Within PET-MAD-S 1.6 (machine-learned potential), Hg2SiTe4 (I-42m) is found to have a compression modulus of 25 GPa.

Within GGA-PBEsol, InAlAsBi (Pmmn) (on the lattice of InAlAsSb) is found to have a ⟨d_NN⟩ of 2.798 Å and a mean distance between the bismuth site and the 7 closest atoms of 2.982 Å.

CrIr3 (Pm-3m) was studied in AM05, where its calculated E_g equals 0.00 eV.

AlSSi (R-3m) (+1.5% biaxial strain in the (0001) plane) was studied in LDA, where its atomic volume equals 21.3 Å^3/atom.

Within HSE06, AuBaGaLa (F-43m) is found to have an atomic volume of 29.8 Å^3/atom.

Within rSCAN, NiPtAg2O4 (P2/m) (-3% uniaxial strain along [010]) is found to have a calculated E_g of 0.48 eV.

Co2FeNi3Pt6 (C2/m) was studied in EAM (force field), where its G_H equals 58.81 GPa, its VRH Young's modulus equals 162.0 GPa, its maximum zone-centre vibrational frequency of the computational cell equals 244.1 1/cm, its mixing energy relative to FePt2Ni and CoPt2Ni in the P4/mmm structure equals -2.593 meV atom⁻¹, its ν_VRH equals 0.377 and its speed of sound (longitudinal, polycrystalline) equals 4.249 km/s.

Within MACE-MPA-0 (machine-learned potential), ordered Ba0.25Sr0.75PtNi (Pmm2) is found to have a transverse sound velocity v_t of the polycrystalline aggregate of 1.919 km/s and a θ_D^el of 238.8 K.

Rh2Sb2Sr (P3221) was studied in HSE12s, where its atomic volume equals 24.1 Å^3/atom.

Within r²SCAN, In2NZr2 (R-3m) is found to have a theoretical density of 7.327 g/cm^3, a ⟨d_NN⟩ of 2.498 Å, a unit-cell edge length a of 3.300 Å, a length of lattice vector c of 30.72 Å and a mean distance between the zirconium site and the 3 closest atoms of 2.277 Å.

Cu2GaSi (P4/mmm) (on the lattice of Ni2GaSi) was studied in r²SCAN, where its c-axis resistivity–mean free path product equals 5.119 10⁻¹⁶ Ω m².

Within GGA-PBEsol, Mo2PtRh (I4/mmm) is found to have a N(E) within ~0.2 eV of E_F of 0.729 states/eV per atom, a ⟨v_F⟩ of 4.971 10⁵ m/s, a G_H of 168.5 GPa, a VRH Young's modulus of 426.4 GPa, an elastic constant C11 of 432.4 GPa and an elastic constant C12 of 273.6 GPa.

Within r²SCAN, V2Cr3 (I4/mmm) (+1% biaxial strain in the (110) plane) is found to have a unit-cell edge length a of 2.877 Å, a length of lattice vector c of 14.60 Å, a theoretical density of 7.086 g/cm^3, a ⟨d_NN⟩ of 2.460 Å, a minimum distance from Cr to its nearest neighbors of 2.427 Å and a longest Cr bond length in the first coordination shell of 2.557 Å.

Within HSE06, InGa3As2SbP (Pm) is found to have an E_f of -0.33 eV/atom.

Within WC, LiIrSe2 (R-3m) (-3% biaxial strain in the (11-20) plane) is found to have an atomic volume of 17.6 Å^3/atom.

ordered Cd0.75Zn0.25S0.25Te0.75 (R3m) was studied in AM05+U, where its conduction-band effective mass equals 0.07 mₑ.

Within GAM, HfPdAgAl (F-43m) (at 10 GPa) is found to have an atomic volume of 16.3 Å^3/atom.

ordered TaAl1.5In0.5 (Fmmm) was studied in HSE06 (remark: without LO-TO splitting), where its highest phonon wavenumber at q = 0 (without LO–TO splitting) equals 356 1/cm.

Within r²SCAN, CGePt2Ti2 (R3m) is found to have an atomic volume of 16.0 Å^3/atom.

Within LDA, Ta3NbCN3 (Pm) is found to have a N(E) within ~0.2 eV of E_F of 0.389 states/eV per atom.

Within r²SCAN, zinc orthosilicate-III (Pnma) (+0.5% biaxial strain in the (010) plane) is found to have a total energy per atom referenced to zero strain of 0.250 meV atom⁻¹ and an average of the two in-plane principal stresses (tension taken as positive) of 0.639 GPa.

beta-cristobalite silicon(IV) oxide (I-42d) was studied in vdW-DF-cx, where its atomic volume equals 14.4 Å^3/atom. As measured, SiO2 (P3221) has a volume of 12.55 Å³/atom (diffraction).

L12 Pd3Pt was studied in HSE06, where its atomic volume equals 14.9 Å^3/atom.

AlAs2Ga2P (Imm2) was studied in PET-OMAD-S (machine-learned potential), where its compression modulus equals 70 GPa.